rock-salt HfN (Fm-3m): calculated and measured properties

### C11
| source | value | notes |
|---|---|---|
| HSE06 | 618.8 GPa | calculated |
| PBEsol | 650.5 GPa | calculated |
| B3LYP | 566 GPa | calculated |
| PBE | 587.7 GPa | calculated |
| PBE0 | 626 GPa | calculated |
| TPSS | 621.2 GPa | calculated |
| SevenNet-0 (machine-learned potential) | 490 GPa | calculated |
| LAK | 593.2 GPa | calculated |
| revTPSS | 636 GPa | calculated |
| LDA | 691.8 GPa | calculated |
| SevenNet-l3i5 (machine-learned potential) | 487.9 GPa | calculated |
| r2SCAN | 629.4 GPa | calculated |
| revPBE | 560.3 GPa | calculated |
| r2SCANh | 625 GPa | calculated |
| measured | 679 GPa | 295 K, neutron scattering |

### Bulk modulus
| source | value | notes |
|---|---|---|
| PBE0 | 290 GPa | calculated |
| PBE | 270.4 GPa | calculated |
| AM05 | 293 GPa | calculated |
| rSCAN | 293.7 GPa | calculated |
| BEEF-vdW | 269 GPa | calculated |
| r2SCAN | 284 GPa | calculated |
| SevenNet-l3i5 (machine-learned potential) | 259.5 GPa | calculated |
| RPBE+SOC | 251.4 GPa | calculated |
| PBEsol | 292.1 GPa | calculated |
| r2SCAN+SOC | 283.6 GPa | calculated |
| LDA | 309.4 GPa | calculated |
| r2SCAN+D3 | 290 GPa | calculated |
| HSE06 | 287.1 GPa | calculated |
| B3LYP | 270 GPa | calculated |
| measured | 306 GPa | rock salt |
| measured | 260 GPa | - |

### Formation energy
| source | value | notes |
|---|---|---|
| r2SCAN+rVV10, corrected for spin-orbit coupling | -1.965 eV/atom | calculated |
| PET-OMat-S (machine-learned potential) | -1.805 eV/atom | calculated |
| SCAN | -1.963 eV/atom | calculated |
| PBE0 | -1.738 eV/atom | calculated |
| HSE06, corrected for spin-orbit coupling | -1.755 eV/atom | calculated |
| revTPSS | -1.863 eV/atom | calculated |
| PBEsol | -1.952 eV/atom | calculated |
| vdW-DF3-opt2 | -1.925 eV/atom | calculated |
| r2SCAN | -1.88 eV/atom | calculated |
| PBE+D3 | -1.808 eV/atom | calculated |
| SOGGA11 | -1.862 eV/atom | calculated |
| LDA | -2.191 eV/atom | calculated |
| HSE06 | -1.76 eV/atom | calculated |
| MS2 | -1.849 eV/atom | calculated |
| measured | -369.3 kJ/mol, or -1.914 eV/atom | formation enthalpy, 298 K |
| measured | -88.24 kcal/mol, or -1.913 eV/atom | formation enthalpy, cubic |
| measured | -373.6 kJ/mol, or -1.936 eV/atom | formation enthalpy, cubic, 298 K |

### Debye temperature
| source | value | notes |
|---|---|---|
| CHGNet 0.3.0 (machine-learned potential) | 269.8 K | calculated |
| r2SCANh | 512 K | calculated |
| MACE-MPA-0 (machine-learned potential) | 449.2 K | calculated |
| HSEsol | 524 K | calculated |
| vdW-DF3-opt2 | 491 K | calculated |
| LAK | 497.4 K | calculated |
| LDA | 521.6 K | calculated |
| revTPSS | 493 K | calculated |
| PBE | 494.1 K | calculated |
| PBEsol | 511.7 K | calculated |
| HSE06 | 512 K | calculated |
| PBE0 | 512 K | calculated |
| RPBE+SOC | 477.5 K | calculated |
| r2SCAN | 510 K | calculated |
| measured | 421 K | calorimetric |

### Density
| source | value | notes |
|---|---|---|
| LDA | 14.37 g/cm³ | calculated |
| PBEsol | 14.02 g/cm³ | calculated |
| r2SCAN+rVV10 | 13.89 g/cm³ | calculated |
| r2SCAN | 13.8 g/cm³ | calculated |
| PBE | 13.63 g/cm³ | calculated |
| revTPSS | 13.83 g/cm³ | calculated |
| r2SCANh | 13.85 g/cm³ | calculated |
| measured | 13.94 g/cm³ | cubic, theoretical (X-ray) density |
| measured | 14 g/cm³ | - |
| measured | 13.8 g/cm³ | NaCl type, X-ray density |

### Poisson's ratio
| source | value | notes |
|---|---|---|
| PBEsol | 0.256 | calculated |
| PBE0 | 0.255 | calculated |
| r2SCAN | 0.256 | calculated |
| LAK | 0.256 | calculated |
| CHGNet 0.3.0 (machine-learned potential) | 0.414 | calculated |
| MACE-MPA-0 (machine-learned potential) | 0.303 | calculated |
| LDA | 0.258 | calculated |
| PBE | 0.256 | calculated |
| SevenNet-0 (machine-learned potential) | 0.35 | calculated |
| BEEF-vdW | 0.264 | calculated |
| RPBE | 0.258 | calculated |
| rVV10 | 0.269 | calculated |
| PET-OMAD-S (machine-learned potential) | 0.248 | calculated |
| SevenNet-l3i5 (machine-learned potential) | 0.303 | calculated |
| measured | 0.25 | cubic |
| measured | 0.28 | sound velocity |

### Band gap
| source | value | notes |
|---|---|---|
| GW (G0W0 from PBE) | 0.00 eV | calculated |
| MS-PBEl | 0.00 eV | calculated |
| BLYP | 0.00 eV | calculated |
| r2SCAN | 0.00 eV | calculated |
| r2SCAN+SOC | 0.00 eV | calculated |
| PBEsol | 0.00 eV | calculated |
| vdW-DF | 0.00 eV | calculated |
| HSE06 | 0.00 eV | calculated |
| SCAN | 0.00 eV | calculated |
| PW91 | 0.00 eV | calculated |
| WC+SOC | 0.00 eV | calculated |
| PBE | 0.00 eV | calculated |
| LDA | 0.00 eV | calculated |
| PBEsol+SOC | 0.00 eV | calculated |
| measured | 0 eV | a metal, no gap |

### C44
| source | value | notes |
|---|---|---|
| PBE+SOC | 117.2 GPa | calculated |
| SCAN | 122.1 GPa | calculated |
| PBE | 118 GPa | calculated |
| SevenNet-0 (machine-learned potential) | 64.78 GPa | calculated |
| r2SCAN+rVV10 | 127.8 GPa | calculated |
| PBE0 | 129 GPa | calculated |
| HSE06 | 129.8 GPa | calculated |
| RPBE+SOC | 111 GPa | calculated |
| PBEsol | 124 GPa | calculated |
| r2SCAN | 127.4 GPa | calculated |
| PET-OMAD-S (machine-learned potential) | 121.1 GPa | calculated |
| LDA | 128 GPa | calculated |
| rev-vdW-DF2 | 116.9 GPa | calculated |
| PBE+D3 | 118 GPa | calculated |
| measured | 150 GPa | rock salt |

### Lattice constant a
| source | value | notes |
|---|---|---|
| vdW-DF-cx | 4.511 Å | calculated |
| LAK | 4.558 Å | calculated |
| PBE0 | 4.52 Å | calculated |
| revTPSS | 4.522 Å | calculated |
| r2SCAN+D4 | 4.516 Å | calculated |
| r2SCAN+D3 | 4.512 Å | calculated |
| BLYP | 4.596 Å | calculated |
| revPBE+D3 | 4.508 Å | calculated |
| LDA | 4.464 Å | calculated |
| r2SCAN | 4.519 Å | calculated |
| HSE06 | 4.51 Å | calculated |
| PBE | 4.544 Å | calculated |
| vdW-DF2 | 4.632 Å | calculated |
| SCAN | 4.507 Å | calculated |
| measured | 4.5 Å | NaCl type |
| measured | 4.518 Å | diffraction |
| measured | 4.512 Å | cubic, 298 K, X-ray diffraction |

### Young's modulus
| source | value | notes |
|---|---|---|
| PBE+D3 | 405 GPa | calculated |
| PBE | 394.7 GPa | calculated |
| SCAN | 418.4 GPa | calculated |
| PET-MAD-S 1.6 (machine-learned potential) | 329.5 GPa | calculated |
| PBE0 | 425 GPa | calculated |
| CHGNet 0.3.0 (machine-learned potential) | 127.3 GPa | calculated |
| HSE06 | 426 GPa | calculated |
| HSE06+D3 | 458 GPa | calculated |
| r2SCAN | 419.4 GPa | calculated |
| optB86b-vdW | 404 GPa | calculated |
| RPBE+SOC | 366.3 GPa | calculated |
| r2SCAN+rVV10 | 425 GPa | calculated |
| PBEsol | 427.4 GPa | calculated |
| LDA | 447.9 GPa | calculated |
| measured | 420 GPa | ceramic, 298 K, stoichiometric, porosity unknown |
| measured | 530 GPa | fcc |
| measured | 411 GPa | rock salt |
| measured | 464 GPa | NaCl type |